First-principles data

triclinic CaF₂·5H₂O in P1, triclinic | an optimally tuned hybrid | calculated Eg: 10.70 eV
tetragonal Cs₂MnBr₂Cl₄ in I4/mmm, tetragonal | r2SCAN+U+rVV10 | formation enthalpy: -1.59 eV/atom
rhombohedral InGaSe₃ in R3m, rhombohedral | r2SCAN | ε∞ (r2SCAN): 7.87
CaGe(BO3)2 in R-3 | r2SCAN | theoretical density: 3.82 g/cc | E_compound − E_competing phases: 6 meV/atom | cohesive energy: 6.14 eV/atom
cubic ZrNi₄Cd in F-43m, cubic | r2SCAN | theoretical density: 9.13 g/cc | E_compound − E_competing phases: -36 meV/atom | cohesive energy: 4.57 eV/atom | electronic density of states at the Fermi level N(EF): 0.59 per eV per atom
tetragonal Rb₂TeI₆ in P4/mnc, tetragonal | r2SCAN+rVV10 | cell volume per atom: 42.6 Å³ per atom
SrSn in Cmcm, (111) surface | PBE | workfunction: 3.33 eV
triclinic CsNaCu₆S₄ in P-1, triclinic | r2SCAN | formation enthalpy: -0.54 eV/atom
O3-type NaCrS₂ in R-3m, rhombohedral | PBE | maximum atomic magnetic moment μ_max: 2.67 μB | saturation magnetic polarisation Js: 0.00 T | min(E_non-FM) − EFM: -4 meV per magnetic atom [measured: ordered moment = 3 μB (O3-type layered, rhombohedral, for Cr, quoted experimental value)]
tetragonal KCrCl₃ in I4/mcm, tetragonal | r2SCAN+U | theoretical density: 2.64 g/cc | E_compound − E_competing phases: 16 meV/atom | electronic density of states at the Fermi level N(EF): 0.03 per eV per atom
SrMn2SiP in P4/mmm | PBE | cell volume per atom: 17.4 Å³ per atom
TaIrSn in F-43m | PBE | theoretical density: 13.51 g/cc | E_compound − E_competing phases: -101 meV/atom | cohesive energy: 6.72 eV/atom